{"compound": "Pb3SSeTe", "space_group": "P3m1, trigonal", "method": "MACE-MPA-0 (machine-learned potential)", "bulk modulus K [GPa]": 43}
{"compound": "C2H6Cl5TaTe", "space_group": "Cmc2_1, orthorhombic", "method": "r2SCAN+D3(BJ)", "cell parameter a [Å]": 8.104, "lattice parameter b [Å]": 12.04, "unit-cell edge length c [Å]": 10.78, "density ρ [g/cm³]": 3.258, "mean nearest-neighbor separation [Å]": 1.651, "minimum distance from H to its nearest neighbors [Å]": 1.085, "observed": "a = 8.023 Å (single crystal, 100 K, single-crystal X-ray diffraction, on the paper's own axes)"}